Simulation summary

Compound  Symmetry  Functional  Mean atomic volume [Å^3/atom]  lab value
NaLi3Mg2Ge2Se8  P1, No. 1  HSEsol  24.7  -
Li2Ir2B  P4/mbm, No. 127  r2SCAN  13.1  -
YRu2Si2  P4/nmm, No. 129  r2SCAN  16.6  -
NaSr3GeSe3  I-43m, No. 217  r²SCANh  29.8  -
LiGeSi3As4  Cm, No. 8  r²SCAN+rVV10  24.3  -
NiAs-type BaO  P63/mmc  r2SCAN  20.5  -
Ni8Pt19Ag8Be  P-3m1, No. 164  r2SCAN  14.7  -
LiAgMg3Ge2S8  P-4, No. 81  r2SCAN  22.2  -
Cs2HfI4Br2  C2/m, No. 12  r²SCAN+rVV10  40.6  -
Hf2Sb  I4/mmm, No. 139  r2SCAN  21.9  -
NiIn14Ge6S28  P-1  r²SCANh  22.6  -
SrSi  P212121, No. 19  r2SCAN  27.5  SrSi (Cmcm): volume = 27.64 Å³/atom (diffraction)
Na2SbOF5  Pmn21, No. 31  r²SCAN+rVV10  13.9  -
HfCd  P-3m1, No. 164  r2SCAN  22.0  -
Cu7Zr16N16Se12  Pm, No. 6  r2SCAN  15.5  -
Nb2TeBr3  C2/m, No. 12  r²SCAN+D4  26.7  -
Ag5CrF8  Pnnm, No. 58  r2SCAN  14.5  -
GeS  Pmmn, No. 59  r²SCAN+rVV10  23.8  GeS (Pnma): volume = 20.48 Å³/atom (diffraction)
ScTaGe  I4/mmm, No. 139  r2SCAN  18.9  -
Ag2MgSiS4  I-4, No. 82  r2SCAN  21.6  -
V3AuC2  P63/mmc, No. 194  r2SCAN  11.3  -
Fe5Ga  Cmmm  r2SCAN  12.1  -
Hf6W3Mo2Re6Zn  C2, No. 5  r2SCAN  17.4  -
In4Se3S3  I-4m2, No. 119  r²SCAN+rVV10  25.9  -